Computed values

| formula | space group | case | theory | remark | result | measured |
|---|---|---|---|---|---|---|
| Sr2MgNbO6 | C2/m | +3% biaxial strain in the (001) plane | r²SCAN | - | length of lattice vector a 10.09 Å; b-axis lattice constant 5.820 Å; cell length c 5.644 Å; theoretical density 4.852 g/cm3; mean nearest-neighbour distance 2.133 Å; smallest first-neighbour distance of niobium 1.988 Å | - |
| Lu4ZrAg5 | P4/mmm | - | r²SCAN | - | theoretical density 10.18 g/cm3; mean nearest-neighbour distance 3.035 Å; length of lattice vector a 3.507 Å; cell length c 17.65 Å; mean bond length between the Lu site and its 8 nearest neighbours 3.055 Å | - |
| orthorhombic Zn2HgSSe2 | Cmc21 | - | HSE | - | theoretical band gap 1.8 eV | - |
| Cu3CdO4 | R-3m | - | r²SCAN | - | theoretical density 7.503 g/cm3; mean nearest-neighbour distance 2.137 Å; length of lattice vector a 3.065 Å; cell length c 59.89 Å; mean bond length between the Cu site and its 6 nearest neighbours 2.116 Å | - |
| rhombohedral Hg3Be2Te5 | R-3m | - | SG4 | doubtful: the k-mesh, or the interpolation on it, may be too coarse | average DOS within approximately ±0.2 eV of the Fermi level 0.541 states/eV per atom | - |
| body-centered cubic tantalum metal | - | - | MACE-MPA-0 (machine-learned potential) | - | E − E(Cccm) -122.7 meV/atom | - |
| BaTeCl | C2/m | - | r²SCAN | - | average electron effective mass 1.34 m_e | - |
| L10 VRh | - | - | CHGNet 0.3.0 (machine-learned potential) | doubtful: it relaxed to a cell whose proportions differ from the given one's by over 8% | atomic volume 14 Å^3/atom | volume 13.58 Å³/atom (diffraction) |
| La2NiO4 | I4/mmm | - | GGA-PBEsol | doubtful: the gap is so narrow that the bands may be crossed or inverted | theoretical band gap 0.1 eV | band gap 4.0 eV (K2NiF4 type) |
| alpha-PbO2-type SnO2 | Pbcn | - | MS-B86bl | - | atomic volume 12 Å^3/atom | SnO2 (P42/mnm): volume 11.97 Å³/atom (diffraction) |
| trigonal Mg3Pd4Cd2 | P-3m1 | using the Mg3Pd4In2 cell parameters | HSE | - | average DOS within approximately ±0.2 eV of the Fermi level 0.292 states/eV per atom | - |
| orthorhombic Cs2AuBi | Cmcm | +3% (001) biaxial strain | DD-RSH-CAM | - | theoretical lowest direct bandgap 1.383 eV | - |
| cubic Ni3Si (trinickel silicide) | Fm-3m | using the Fe3Si cell parameters | SCAN+rVV10 | - | theoretical band gap 0.0 eV | unstrained Ni3Si (Pm-3m): band gap 0 eV (metallic, no gap) |
| tetragonal Pb2SnS2Te | I4/mmm | - | LDA | doubtful: it includes the strain energy of another functional's geometry | ΔHf -0.4 eV atom⁻¹ | - |
| cubic ordered Mg0.25Zn0.75S | P-43m | - | r²SCAN | - | B0 73 GPa | - |
| Ag2SiO3 | P212121 | -0.8% uniaxial strain along [010] | r²SCAN | - | atomic volume 13 Å^3/atom | unstrained Ag2SiO3 (P212121): volume 13.35 Å³/atom (diffraction) |
| rhombohedral B2Al5P7 | R3m | - | r²SCAN | - | theoretical band gap 1.4 eV | - |
| cubic scandium trifluoride | - | under uniaxial strain of -2% in the [110] direction | GW (G0W0@LDA) | - | theoretical lowest direct bandgap 11.65 eV | - |
| rhombohedral ZrTi2MoN4 | R3m | -0.5% (0001) biaxial strain | PET-MAD-S 1.6 (machine-learned potential) | - | strain energy Es 0.473 meV/atom; average in-plane stress (tensile positive) -1.508 GPa | - |
| CrAu4Mg3 | I4/mmm | - | SevenNet-l3i5 (machine-learned potential) | not the ground state; doubtful: it relaxed to a cell whose proportions differ from the given one's by over 8% | softest optical mode frequency at q = 0 (negative if unstable) 37.24 cm^-1 | - |
| cubic ZnIr2Ge | Fm-3m | - | vdW-DF2 | - | elastic stiffness c44 28.92 GPa; ν (Hill average) 0.415; longitudinal sound velocity vl (polycrystalline) 3.672 km s⁻¹; polycrystalline transverse sound velocity 1.396 km s⁻¹; Debye temperature ΘD from the average sound velocity 188.4 K | - |
| tetragonal MnFeSe2 | P-4m2 | - | PBEsol+DMFT | - | maximum PM-phase persistent d-shell moment 2.304 Bohr magnetons; largest instantaneous d-electron local moment 2.885 Bohr magnetons | - |
| tetragonal MgNi8 | I4/mmm | - | r²SCAN | - | theoretical density 8.245 g/cm3; mean nearest-neighbour distance 2.436 Å; length of lattice vector a 7.515 Å; cell length c 3.522 Å; mean bond length between the Ni site and its 12 nearest neighbours 2.496 Å | - |
| orthorhombic Cu2HfTe3 | Imm2 | - | PET-OMat-S (machine-learned potential) | - | ΔHf -0.3 eV atom⁻¹ | - |